Simulation summary

1. silver(II) oxide (P4$_2$/mmc, tetragonal): DFT (r2SCAN) atomic volume 15 Å³/atom; vs experiment: AgO (C2/c): volume 13.33 Å³/atom (diffraction)
2. Bi$_4$Hg$_3$Na$_2$Pb (P4/mmm, tetragonal): r2SCAN+rVV10 atomic volume 28 Å³/atom